{"compound": "Li₂PaPuCl₈", "space_group": "P1̄", "method": "r2SCAN+U", "atomic volume [Å^3/atom]": 29}
{"compound": "Na7O2I3", "space_group": "Cmmm", "method": "r2SCAN+rVV10", "atomic volume [Å^3/atom]": 23}
{"compound": "C₅H₄Cl₂N₂O", "space_group": "Pna2₁", "method": "r2SCAN+rVV10", "atomic volume [Å^3/atom]": 12, "experiment": "volume 12.48 Å³/atom (100 K, diffraction)"}
{"compound": "EuLuAgTe3", "space_group": "Cmcm", "method": "r2SCAN+rVV10", "atomic volume [Å^3/atom]": 29}
{"compound": "Mg4TaPd15", "space_group": "P4/mmm", "method": "r²SCAN", "atomic volume [Å^3/atom]": 15}
{"compound": "Ra2AgF8", "space_group": "Immm", "method": "r²SCAN", "atomic volume [Å^3/atom]": 16}
{"compound": "TlZnAsSe₃", "space_group": "P2₁/m", "method": "r2SCAN+rVV10", "atomic volume [Å^3/atom]": 26}
{"compound": "RaBi₂F₈", "space_group": "C2/m", "method": "r²SCAN", "atomic volume [Å^3/atom]": 16}
{"compound": "ordered Na₀.₅Li₁.₅TiO₃", "space_group": "C2/m", "method": "r²SCAN", "atomic volume [Å^3/atom]": 9}
{"compound": "Ti4C3As", "space_group": "P63/mmc", "method": "r²SCAN", "atomic volume [Å^3/atom]": 12}
{"compound": "Ba₆NiAu₃", "space_group": "P2₁/c", "method": "r²SCAN", "atomic volume [Å^3/atom]": 40}
{"compound": "LaNi₉Si₄", "space_group": "I4/mcm", "method": "r²SCAN", "atomic volume [Å^3/atom]": 12, "experiment": "volume 12.71 Å³/atom (diffraction)"}